* güggenite (MgCu2O3): GGA-PBEsol volume 9.9 Å³ per atom [expt.: volume = 9.94 Å³/atom (diffraction)]
* Ag1 Ga1 Se2 [No. 84]: r²SCAN volume 31.1 Å³ per atom [expt.: Ag1 Ga1 Se2 (I-42d): volume = 24.42 Å³/atom (diffraction)]